yttrium aluminum garnet (Y3Al5O12); r2SCAN+D3 (remark: of the electrons alone, at long wavelengths); refr. index: 1.84; Δn: 0.000; vs measured: refractive index 1.82 (garnet, cubic, at 1064 nm)
cubic BaSnO3 (Pm-3m); LDA; cell length a: 4.083 angstrom; vs measured: a = 4.112 Å (cubic perovskite)
orthorhombic Tl2Cu2SnS4 (Ibam), geometry: r2SCAN; TASK; calculated energy gap: 0.9 eV; vs measured: band gap 1.4 eV (powder)
monoclinic tungstia (P2_1/c), geometry: r2SCAN; G₀W₀@r2SCAN; calculated minimum direct band gap: 3.12 eV; vs measured: smallest direct gap 3.5 eV (direct optical gap, photoelectrochemical)
D023 zirconium trialuminide (I4/mmm); PBE; volume: 17 A^3/atom; vs measured: volume 17.28 Å³/atom (diffraction)
orthorhombic lithium metagallate (LiGaO2) (Pna2_1); RPBE; calculated energy gap: 3.2 eV; vs measured: band gap 5.6 eV (powder, optical band gap)
trigonal BaCu2GeS4 (P3_121); HSE06+D3; volume: 21 A^3/atom; vs measured: BaCu2GeS4 (P31): volume 21.65 Å³/atom (diffraction)
monoclinic copper germanium sulphide (Cc); LDA; elastic tensor component C33: 160 GPa; elastic tensor component C44: 32.2 GPa; elastic tensor component C66: 45.8 GPa
alpha-ZrSi (Pnma); PET-OMat (a learned potential that was trained on PBE), at its own relaxed structure and not DFT's; volume: 18 A^3/atom; vs measured: volume 17.41 Å³/atom (diffraction)
cubic KOs2O6 (Fd-3m); r2SCAN+D4; spin contribution to the Os magnetic moment: 0.65 μB
rock salt lithium chloride (Fm-3m); B3LYP; formation enthalpy: -2.0 eV/atom; vs measured: formation enthalpy -408.6 kJ/mol (298 K)
monoclinic K3Cr2P3S12 (P2_1/c); rVV10 (remark: it relaxed far from the starting structure); cell length a: 9.684 angstrom; b lattice parameter: 11.862 angstrom; c: 19.428 angstrom; lattice angle β: 113.54 degrees
rhombohedral Bi2Te3 (R-3m); LAK, Reuss's bound, as under hydrostatic pressure; bulk modulus K: 19 GPa; vs measured: bulk modulus 37.4 GPa (at room temperature)
1T-zirconium disulphide; r2SCAN; ε_∞: 7.53; vs measured: electronic permittivity 9.23 (in the basal plane, infrared reflectivity)
Mg7Si4O14(OH)2 (C2); BEEF-vdW; cell length a: 10.358 angstrom; b lattice parameter: 11.763 angstrom; c: 5.740 angstrom; lattice angle β: 126.40 degrees
rock-salt YbS (Fm-3m); optB88-vdW (remark: the same as its TO mode, since it is a metal in this method); LO phonon frequency at Γ: 222 cm⁻¹; vs measured: zone-centre LO phonon 272 cm⁻¹ (IR)
perovskite neodymium scandium oxide; RPBE; static dielectric constant κ: 30; vs measured: static permittivity 27 (perovskite, polycrystal)
hexagonal caesium manganese bromide (CsMnBr3) (P6_3/mmc); optB86b-vdW; polycrystalline shear modulus G: 8.52 GPa; orientation-averaged Young's modulus: 22.1 GPa; Poisson coefficient ν in the isotropic approximation: 0.294; elastic tensor component C11: 32.8 GPa; elastic tensor component C12: 11.3 GPa; elastic tensor component C13: 7.5 GPa
dolomite (calcium magnesium dicarbonate); revPBE; polycrystalline shear modulus G: 40.4 GPa; orientation-averaged Young's modulus: 103 GPa; Poisson coefficient ν in the isotropic approximation: 0.281; elastic tensor component C11: 172 GPa; elastic tensor component C12: 57.5 GPa; elastic tensor component C13: 45.2 GPa; vs measured: shear modulus 45.7 GPa (295 K, Voigt-Reuss-Hill average of measured elastic constants), Young's modulus 116.6 GPa (dolomite), Poisson's ratio 0.292 (trigonal, 298 K, Hill average of single-crystal stiffnesses, ultrasonic pulse), C11 206 GPa (Brillouin scattering), C12 68.5 GPa (Brillouin scattering), C13 57.4 GPa (ultrasonic)
CaTi2O4-type magnesium chromite; r2SCAN+U; polycrystalline shear modulus G: 105 GPa; orientation-averaged Young's modulus: 268 GPa; Poisson coefficient ν in the isotropic approximation: 0.279; elastic tensor component C11: 401 GPa; elastic tensor component C12: 109 GPa; elastic tensor component C13: 71.0 GPa
orthorhombic disodium ditungstate (Na2W2O7) (Cmce); PBEsol; static dielectric constant κ: 9; vs measured: static permittivity 8.1 (ceramic, microwave frequency)
tetragonal iron digermanide (FeGe2) (I4/mcm); r2SCAN0 (remark: in its own antiferromagnetic order); net spin moment: 0.0 μB/atom
rutile manganous fluoride; PBE; ε_∞: 2.85; vs measured: electronic permittivity 2.25 (rutile, single crystal, along c, infrared reflectivity)
cubic uranium trisilicide (USi3) (Pm-3m); r2SCAN0 (remark: in its own antiferromagnetic order); net spin moment: 0.0 μB/atom